LAK gives rhombohedral titanium tin carbide (Ti₂SnC) [R3m] (with the lattice vectors of Ti₂GaC) an average DOS within approximately ±0.2 eV of the Fermi level of 0.353 states/eV per atom and a ⟨vF⟩ of 5.545 10⁵ m/s.

DFT-HSE06 predicts that cubic zinc silicide (Zn₂Si) [Fm3̄m] (+2% equibiaxial strain in (001), other strain components zero) has an average DOS within approximately ±0.2 eV of the Fermi level of 0.171 states/eV per atom, a ⟨vF⟩ of 10.41 10⁵ m/s, an E_strained − E_unstrained of 7.245 meV per atom and a mean in-plane stress (negative in compression) of 3.127 GPa.

DFT-PBEsol predicts that monoclinic ordered Sn₀.₅Ge₀.₅ [C2/m] has an average DOS within approximately ±0.2 eV of the Fermi level of 0.040 states/eV per atom.

optB88-vdW predicts that orthorhombic zinc lead oxide (Zn₂PbO₄) [Cmmm] has an average DOS within approximately ±0.2 eV of the Fermi level of 0.163 states/eV per atom.

DFT-r2SCAN predicts that orthorhombic NbAuAg intermetallic [Cmme] has an average DOS within approximately ±0.2 eV of the Fermi level of 0.361 states/eV per atom.

GAM predicts that fluorite-type NiSi₂ has an average DOS within approximately ±0.2 eV of the Fermi level of 0.298 states/eV per atom, a ⟨vF⟩ of 6.659 10⁵ m/s, a Drude ħω_p (rms average over x, y and z) of 5.568 eV and a ⟨ρλ⟩ (orientational average) of 12.43 10⁻¹⁶ Ω m². As measured, it has a plasma energy of 4.6 eV.

DFT (LDA) predicts that monoclinic Ga₄Se₃S₂ [C2/m] has an average DOS within approximately ±0.2 eV of the Fermi level of 0.201 states/eV per atom.

rev-vdW-DF2 predicts that trigonal SnSeTe [P3̄m1] (with the lattice vectors of TiSeTe) has an average DOS within approximately ±0.2 eV of the Fermi level of 0.436 states/eV per atom.

vdW-DF predicts that SrIrZn2 [R3m] has an average DOS within approximately ±0.2 eV of the Fermi level of 0.451 states/eV per atom, a ⟨vF⟩ of 4.581 10⁵ m/s, a Drude ħω_p (rms average over x, y and z) of 4.079 eV, an ωp (basal plane) of 4.613 eV, a Drude ħω_p (c-axis component) of 2.713 eV and a ⟨ρλ⟩ (orientational average) of 18.20 10⁻¹⁶ Ω m².

PBEsol+SOC gives tetragonal scandium platinum silicide (ScPt₅Si) [P4/mmm] an average DOS within approximately ±0.2 eV of the Fermi level of 0.379 states/eV per atom.

SCAN predicts that ZrTaC [R3m] (on the lattice of TiTaC) has an average DOS within approximately ±0.2 eV of the Fermi level of 0.561 states/eV per atom and a ⟨vF⟩ of 4.543 10⁵ m/s.

vdW-DF3-opt2 gives tetragonal TiNbWAl intermetallic [P4mm] (under 5 GPa) an average DOS within approximately ±0.2 eV of the Fermi level of 0.540 states/eV per atom and a ⟨vF⟩ of 2.879 10⁵ m/s.

DFT-PBEsol predicts that tetragonal BaLu₂Ag₃ intermetallic [P4/mmm] has an average DOS within approximately ±0.2 eV of the Fermi level of 0.597 states/eV per atom, a Drude ħω_p (rms average over x, y and z) of 4.579 eV, an ωp (basal plane) of 5.210 eV, a Drude ħω_p (c-axis component) of 2.933 eV, a ⟨ρλ⟩ (orientational average) of 13.76 10⁻¹⁶ Ω m² and a ρλ figure of merit for basal-plane transport of 11.09 10⁻¹⁶ Ω m².

HISS+SOC gives tetragonal ordered TiTa₀.₅Nb₀.₅N₂ [I4/mmm] an average DOS within approximately ±0.2 eV of the Fermi level of 0.338 states/eV per atom.

LAK predicts that Ta₂AlC MAX phase [P6₃/mmc] (ε_biax = -1% in the (112̄0) plane) has an average DOS within approximately ±0.2 eV of the Fermi level of 0.289 states/eV per atom.

DFT-r2SCAN predicts that rhombohedral lead mercury telluride (Pb₃HgTe₄) [R3m] (with the lattice vectors of Cd₃HgTe₄) (remark: doubtful) has an average DOS within approximately ±0.2 eV of the Fermi level of 0.249 states/eV per atom.

DFT-r2SCAN gives trigonal Hf₂ZrSe₂Te₄ [P3m1] (-1.6% strain applied along the [112̄0] axis) an average DOS within approximately ±0.2 eV of the Fermi level of 0.163 states/eV per atom.

DFT-HSE06 gives HfPdNiAl [P63mc] an average DOS within approximately ±0.2 eV of the Fermi level of 0.439 states/eV per atom.

DFT-PBEsol gives YAgSi [P-62m] an average DOS within approximately ±0.2 eV of the Fermi level of 0.163 states/eV per atom.

DFT (LDA) predicts that MgIr3 [Imm2] (-2.25% biaxial strain in the (001) plane) has an average DOS within approximately ±0.2 eV of the Fermi level of 0.440 states/eV per atom, a ⟨vF⟩ of 5.915 10⁵ m/s, an E_strained − E_unstrained of 25.47 meV per atom and a mean in-plane stress (negative in compression) of -13.53 GPa.

rSCAN gives cubic TaPtCuZn intermetallic [F4̄3m] an average DOS within approximately ±0.2 eV of the Fermi level of 0.305 states/eV per atom and a ⟨vF⟩ of 3.014 10⁵ m/s.

DFT-r2SCAN predicts that hexagonal yttrium nickel telluride (Y₂Ni₂Te) [P6̄m2] has an average DOS within approximately ±0.2 eV of the Fermi level of 1.085 states/eV per atom.

HSE12s gives TaPt [R-3m] an average DOS within approximately ±0.2 eV of the Fermi level of 0.635 states/eV per atom and a ⟨vF⟩ of 6.279 10⁵ m/s.

LAK predicts that PdTe2 [Pnnm] has an average DOS within approximately ±0.2 eV of the Fermi level of 0.513 states/eV per atom.